[DFT (PBEsol)] IrLa2Y in Pnma, orthorhombic: formation energy = -0.45 eV/atom
[DFT (r2SCAN)] AsInSeZn in Pmn21, orthorhombic: formation energy = -0.59 eV/atom
[DFT (r2SCAN)] CaHfPt2 in Fm-3m, cubic: volume = 19.0 Å³/atom
[optB86b-vdW] Bi4SnTe7 in P-3m1, trigonal: density = 7.47 g/cm³, energy above competing phases = 0 meV/atom
[DFT (r2SCAN)] BaMn2As2 (barium manganese arsenide) in P-3m1, trigonal, (10-11) face: ionization energy = 3.23 eV
[r2SCAN+rVV10] Ce3InC in Pm-3m: volume = 25.2 Å³/atom; vs experiment: volume 26.87 Å³/atom (diffraction)
[G0W0 from r2SCAN, before the exciton] AlN2Y in Pmc21, orthorhombic: calculated band gap by G0W0, before the exciton = 2.88 eV
[DFT (r2SCAN)] GaMg2N4Sb in Pmn21, orthorhombic: density = 4.79 g/cm³, energy above competing phases = 0 meV/atom, cohesive energy = 4.06 eV/atom
[r2SCAN+U] KCuO in I4/mmm, (001) surface: surface energy = 0.35 J/m2
[DFT (r2SCAN)] Fe2GeRh5 in Pbam, orthorhombic: bulk modulus = 226 GPa
[r2SCAN+U] AlFe2O4 spinel: density = 4.72 g/cm³, energy above competing phases = 63 meV/atom
[DD-r2SCANH] K4P2O7 in P63/mmc: calculated band gap = 8.22 eV
[DFT (r2SCAN)] MgGa2S4 (magnesium gallium sulfide) in C2/c, monoclinic: bulk modulus = 46 GPa
[r2SCAN+rVV10] 18R-SnSe2 in R-3m: shear modulus = 20 GPa, Young's modulus = 50 GPa
[DFT (r2SCAN)] HgZr2 in I4/mmm, tetragonal: formation energy = -0.20 eV/atom
[DFT (r2SCAN)] BFeMo in Pnma, orthorhombic: largest atomic moment = 2.15 μB, magnetisation = 0.00 T, size of the spin polarisation at Fermi level = 0.00 %, lead of parallel spins over the best other order = -56 meV per magnetic atom